Simulation summary

Compound, Space group, Case, Functional, Remark, Result, measured
B6N5Sb, Amm2, -, r²SCAN+rVV10, -, theoretical band gap 0.0 eV, -
ThCr2Si2-type BaRu2As2, I4/mmm, -, DFT-PBEsol, -, ρ_0λ along c 30.91 10⁻¹⁶ Ω m², -
HfSi2O6, C222, +1% uniaxial strain along [010], DFT-PBE, -, theoretical band gap 4.9 eV, -
LiGaO2, Pna21, -, PBEsol+U, -, theoretical smallest valence-to-conduction band gap at the same k-point 3.098 eV, band gap = 5.6 eV (orthorhombic)
Fe4NaKAs4, No. 65, AFM stacking of FM (001) layers, DFT (LDA), -, density of states within about 0.2 eV of the Fermi energy 0.849 states/eV per atom; spin polarization near the Fermi level -61.91 %; maximum site-projected spin moment 1.355 Bohr magnetons, -
Mn2SbCd, No. 187, -, DFT-PBE, doubtful, lattice parameter c 5.835 Å, -
ilmenite-type TiMnO3, -, -4.5% equibiaxial strain in (0001), DFT-PBEsol, -, theoretical band gap 0.8 eV, -
PbNi2LaSi, No. 107, -, DFT (r2SCAN), -, density of states within about 0.2 eV of the Fermi energy 0.744 states/eV per atom, -
GaK3Se3, No. 14, -, hybrid DFT (HSE06), -, theoretical band gap 3.0 eV, -
Ru3TiO8, No. 10, -2% equibiaxial strain in (001), GFN1-xTB (tight binding), -, "strain energy per atom 6.093 meV per atom; average in-plane normal stress (+ tensile, − compressive) -4.587 GPa", -
Hg2SrCd, No. 225, -, PET-OMAD-S (machine-learned potential), -, V/N 25 A^3/atom, -
cubic perovskite CdRbF3, -, -, hybrid DFT (HSE06), -, theoretical smallest valence-to-conduction band gap at the same k-point 6.591 eV, -
BAlP2, No. 115, strained +4.5% in shear between [110] and [001], DFT-PBEsol, without LO-TO splitting, top zone-centre optical mode 671 cm-1, -
SnVSrBaO6, No. 156, -, DFT-PBEsol, -, theoretical band gap 0.0 eV, -
2H delafossite AlAgO2, -, +0.5% equibiaxial strain in (0001), HSE06@PBE, -, theoretical band gap 2.9 eV, unstrained AlAgO2 (Pna21): band gap = 2.83 eV
Sc2PbB2O7, No. 155, -2% uniaxial deformation along [0001], DFT (r2SCAN), -, strain energy per atom 1.505 meV per atom; uniaxial stress (tension positive) -1.312 GPa, -
SnZrSe4, No. 164, +1.2% equibiaxial strain in (0001), PBE+D3(BJ), -, V/N 25 A^3/atom, -
Ni3BAs, No. 63, -, DFT-PBE, -, a-axis length 3.058 Å; lattice parameter b 9.403 Å; lattice parameter c 7.825 Å, -
InLiCs2I6, No. 123, -, DFT-PBEsol, -, a-axis length 5.893 Å; lattice parameter c 11.80 Å; density 4.655 g/cc; average nearest-neighbor distance ⟨d_NN⟩ 3.097 Å, -
V3NiSi4, R3, -, PET-OMat-S (machine-learned potential), -, elastic constant C44 80.04 GPa, -
Ga4PAs3, No. 38, +1.2% uniaxial deformation along [100], HSE06@PBE, -, theoretical band gap 1.1 eV, "Ga4PAs3 (alloy, F-43m): band gap = 1.72 eV (film, photoluminescence)"
TaAlSe2Te2, -, "2D slab, +3% uniaxial strain along the shortest lattice vector", DFT-PBEsol, -, "density of states within about 0.2 eV of the Fermi energy 0.321 states/eV per atom; σ_2D (uniaxial, tensile positive) 0.574 N/m", -
Zr2SrBaO6, No. 38, +0.8% equibiaxial strain in (100), DFT-PBE, -, a-axis length 8.370 Å; lattice parameter b 5.993 Å; lattice parameter c 6.005 Å; density 5.550 g/cc; average nearest-neighbor distance ⟨d_NN⟩ 2.230 Å; minimum first-shell distance around O 2.071 Å, -
AgSbTi2O6, No. 146, -, MACE-MPA-0 (machine-learned potential), -, bulk modulus B_0 36 GPa, -
InAgSr2O4, No. 123, -, PW91, -, heat of formation -1.8 eV per atom, -
orthorhombic NiTiSi, No. 62, +1.5% uniaxial deformation along [010], DFT-PBE, -, density of states within about 0.4 eV of the Fermi energy 0.582 states/eV per atom; strain energy per atom 1.676 meV per atom; uniaxial stress (tension positive) 2.851 GPa, -
Sr2PbTiO6, I4/m, -, DFT-PBEsol, -, density 6.633 g/cc; average nearest-neighbor distance ⟨d_NN⟩ 2.099 Å; a-axis length 5.659 Å; lattice parameter c 8.227 Å; mean distance between the lead site and the 6 closest atoms 2.152 Å, -
Zr3GeO8, No. 12, -, DFT (r2SCAN), -, theoretical band gap 2.6 eV, -
WP, No. 187, -, DFT-PBE, -, density of states within about 0.2 eV of the Fermi energy 0.399 states/eV per atom; ⟨v_F⟩ 6.586 10⁵ m/s; G_VRH 144.2 GPa; Hill-averaged Young's modulus 361.0 GPa; elastic constant C11 370.4 GPa; elastic constant C12 135.7 GPa, -
InBr, No. 63, at 1.5 GPa, HSE06@PBE, -, theoretical smallest valence-to-conduction band gap at the same k-point 1.620 eV, "InBr (Cmcm) at ambient pressure: smallest direct gap = 2.33 eV (2 K, polarised reflection)"
K4Cl3Br, No. 166, -, DFT (r2SCAN), -, elastic constant C13 14.13 GPa; elastic constant C33 26.38 GPa; elastic constant C44 14.87 GPa, -
CrSi2, P6422, -, DFT (r2SCAN), -, electron band mass 0.88 m_0, "electron mass = 20.2 m_e (C40, density-of-states)"